| crystal | symmetry | case | functional | remark | result | experimental value |
|---|---|---|---|---|---|---|
| Zn6TeSe5 | C2 | - | r2SCAN | - | computed band gap E_g 0.97 eV | - |
| RuSb(010) | Pnma | slab thickness = 7.6 Å | PBEsol | - | near-Fermi-level density of states (DOS, window half-width ≈ 0.4 eV) 1.074 states/eV per atom | - |
| Mn2GaGe(100) | I4mm | slab thickness = 5.4 Å | PBEsol | doubtful | mean NN distance 2.399 angstrom; z_max − z_min of the slab's atomic positions 4.337 angstrom; minimum nearest-neighbour distance 2.301 angstrom | - |
| TiCoPtGa | - | (100) thin film, around 10 angstroms thick, outermost gallium swapped out for indium | BEEF-vdW | - | vacuum work function 4.40 eV | - |
| Ti6GaSn2 | P31m | neutral Sn on the Ti site (SnTi) (11-fold site), supercell of 27 atoms | r2SCAN | - | mean outward NN displacement Δr around the defect 0.038 angstrom; largest displacement of a host atom 0.223 angstrom | - |
| BaLa2ZnO5 | I4/mcm | - | HSE06 | - | computed widest gap in the density of states around E_F 4.666 eV; computed ε(lowest unoccupied) − ε(highest occupied) 4.666 eV | optical gap = 4.7 eV (roughly, from a Tauc plot for an indirect gap, at an unstated temperature, by diffuse reflectance, on a powder) |
| MnNi6Al | P4/mmm | - | r2SCAN | - | computed band gap E_g 0.00 eV | - |
| Hf2TiS5Se | Cm | 2D sheet, number of layers: 2 | r²SCAN+rVV10 | - | VBM depth below vacuum 6.29 eV | - |
| Co2Ni3As2 | - | (010) thin film, ~11 Å thick, indexed on the ordered crystal's axes, outermost Co replaced by Mn | PBEsol+DMFT | - | largest paramagnetic-state d-shell local moment at long times 3.588 μB; largest instantaneous d-electron local moment 3.723 μB | - |
| RbNbCl6 | R-3 | (11-20) surface, 9.4 Å film | LDA | - | VBM depth below vacuum 7.38 eV | - |
| ZnV2O4 | R3m | - | GAM | - | largest on-site spin moment 1.989 μB | ZnV2O4 (Fd-3m): ordered moment = 0.8 μB (for V) |
| RhCu2Al3(110) | P4/mmm | slab thickness = 10.7 Å | r²SCAN+SOC | - | near-Fermi-level density of states (DOS, window half-width ≈ 0.2 eV) 0.322 states/eV per atom | - |
| CsSn2Br5 | I4/mcm | - | SevenNet-0+D3(BJ) (machine-learned potential) | - | volume per atom 34.1 Å^3/atom | volume = 34.36 Å³/atom (diffraction) |
| Au6CuIn2(001) | P42/mnm | slab thickness = 4.0 Å | HSE06 | doubtful: it includes the strain energy of another functional's geometry | E_surf 0.90 J m⁻² | - |
| Fe2CoNi3 | P-3m1 | - | r2SCAN | - | magnetic moment per atom 1.55 μB/atom | - |
| MgPt5Zn4 | P4/mmm | (101) surface, 8.5 Å film | HSE06 | - | near-Fermi-level density of states (DOS, window half-width ≈ 0.2 eV) 0.217 states/eV per atom | - |
| PtCu(001) | I41/amd | slab thickness = 15.2 Å | WC | - | near-Fermi-level density of states (DOS, window half-width ≈ 0.2 eV) 1.066 states/eV per atom | - |
| CaPt2In7 | I4/mmm | neutral In vacancy (VIn) (5-fold site), supercell size: 30 atoms, reference: pure elements | r²SCAN+SOC | doubtful: it includes the strain energy of another functional's geometry | E_f 1.27 eV | - |
| BaCaCdSb2 | Cmc21 | Hg substituting for Cd, 1 in 6 | HSE06 | - | computed widest gap in the density of states around E_F 0.782 eV; computed ε(lowest unoccupied) − ε(highest occupied) 0.782 eV | - |
| PbCdSnS3 | P3m1 | neutral Cd on the Sn site (CdSn), supercell size: 24 atoms, reference: pure elements | vdW-DF-C09 | doubtful: it includes the strain energy of another functional's geometry | E_f 0.03 eV | - |
| Ca2MgPAs | Cmc21 | - | PBEsol | - | min. optical phonon freq. at Γ (imag. as negative) 95.36 cm^-1 | - |
| ZrMn6GaSn5 | P-6m2 | neutral Sn self-interstitial (Sn_{i}), supercell size: 39 atoms, reference: pure elements | PBEsol | - | E_f 4.66 eV | - |
| Zr2BTe | P63/mmc | - | r2SCAN | - | volume per atom 19.4 Å^3/atom | - |
| ScTi5Co6 | C2/m | - | PBEsol | - | near-Fermi-level density of states (DOS, window half-width ≈ 0.4 eV) 1.035 states/eV per atom; spin polarization near E_F 10.22 %; largest on-site spin moment 0.688 μB | - |